{"formula": "Zr8H9", "sg": "R32", "xc": "GGA-PBEsol", "E_f [eV per atom]": -0.5}
{"formula": "CoB", "sg": "R-3m, rhombohedral", "xc": "r²SCAN", "E_f [eV per atom]": 0.0}
{"formula": "Cu3Ni3Mn4Ge2", "sg": "P-6m2, hexagonal", "xc": "r²SCAN", "E_f [eV per atom]": -0.2}
{"formula": "NiCs2P2", "sg": "Cmcm, orthorhombic", "xc": "r2SCAN+rVV10", "E_f [eV per atom]": -0.6}
{"formula": "BaSrScAlTe5", "sg": "Cmc21", "xc": "r²SCAN", "E_f [eV per atom]": -1.5}
{"formula": "NaLiGeS3", "sg": "P31", "xc": "r2SCAN+rVV10", "E_f [eV per atom]": -1.0}
{"formula": "IrAl5", "sg": "I4/mcm", "xc": "GGA-PBE", "E_f [eV per atom]": -0.4}
{"formula": "IrVSi", "sg": "Pnma, orthorhombic", "xc": "r²SCAN", "E_f [eV per atom]": -0.8}
{"formula": "CuLiO2", "sg": "C2/c, monoclinic", "xc": "r2SCAN+rVV10", "E_f [eV per atom]": -1.2}
{"formula": "ReTa4Si3", "sg": "I4/mcm, tetragonal", "xc": "r²SCAN", "E_f [eV per atom]": -0.6}
{"formula": "Li2Co2(PO4)(P2O7)", "sg": "P1", "xc": "r2SCAN+U", "E_f [eV per atom]": -2.2}
{"formula": "NbBiCs2O6", "sg": "C2/m, monoclinic", "xc": "r²SCAN", "E_f [eV per atom]": -2.0}
{"formula": "InTi2B", "sg": "P63/mmc, hexagonal", "xc": "r²SCAN", "E_f [eV per atom]": -0.5}
{"formula": "MnSrO2", "sg": "R-3m, rhombohedral", "xc": "r2SCAN+U", "E_f [eV per atom]": -2.4}
{"formula": "SnTiO3", "sg": "R-3, rhombohedral", "xc": "GGA-PBE", "E_f [eV per atom]": -2.3}
{"formula": "NbKSe2", "sg": "P63/mmc, hexagonal", "xc": "r²SCAN", "E_f [eV per atom]": -1.2}
{"formula": "alpha-BiF3", "xc": "GGA-PBE", "E_f [eV per atom]": -2.1, "experiment": "formation enthalpy -2.359 eV/atom (cubic, 298 K)"}
{"formula": "HfRb2F6", "sg": "R-3, rhombohedral", "xc": "PBE0", "E_f [eV per atom]": -3.6}
{"formula": "AlCaLi", "sg": "Imma, orthorhombic", "xc": "r²SCAN", "E_f [eV per atom]": -0.2}
{"formula": "Cr4SiB4", "sg": "P-4m2, tetragonal", "xc": "GGA-PBE", "E_f [eV per atom]": -0.5}
{"formula": "PdLaSb", "sg": "P63/mmc, hexagonal", "xc": "r2SCAN+rVV10", "E_f [eV per atom]": -1.3}
{"formula": "Ce2O3", "sg": "P-3m1, trigonal", "xc": "r²SCAN", "E_f [eV per atom]": -3.6, "experiment": "formation enthalpy -1800 kJ/mol (powder, 298.15 K, combustion calorimetry)"}
{"formula": "Mn2PdPt2", "sg": "I4mm", "xc": "GGA-PBE", "E_f [eV per atom]": -0.4}
{"formula": "AgNaCs2Cl6", "sg": "Fm-3m, cubic", "xc": "r2SCAN+rVV10", "E_f [eV per atom]": -1.6}
{"formula": "AlAuMn4", "sg": "P4/mmm, tetragonal", "xc": "r²SCAN", "E_f [eV per atom]": -0.3}
{"formula": "LiH6AsO6", "sg": "P31c, trigonal", "xc": "r2SCAN+rVV10", "E_f [eV per atom]": -1.3}
{"formula": "Pb3Cs5F15", "sg": "P63mc, hexagonal", "xc": "r2SCAN+rVV10", "E_f [eV per atom]": -2.7}
{"formula": "CuTlF3", "sg": "I4/mcm, tetragonal", "xc": "r2SCAN+rVV10", "E_f [eV per atom]": -1.9}
{"formula": "LuAlO3", "sg": "P63/mmc", "xc": "GGA-PBE", "E_f [eV per atom]": -3.2}
{"formula": "MnCu2SiTe4", "sg": "I-42m, tetragonal", "xc": "r²SCAN", "E_f [eV per atom]": -0.2}
{"formula": "AlPtHf", "sg": "Pnma, orthorhombic", "xc": "r²SCAN", "E_f [eV per atom]": -1.1}
{"formula": "ScPt2KS6", "sg": "C2/m, monoclinic", "xc": "r²SCAN", "E_f [eV per atom]": -1.0}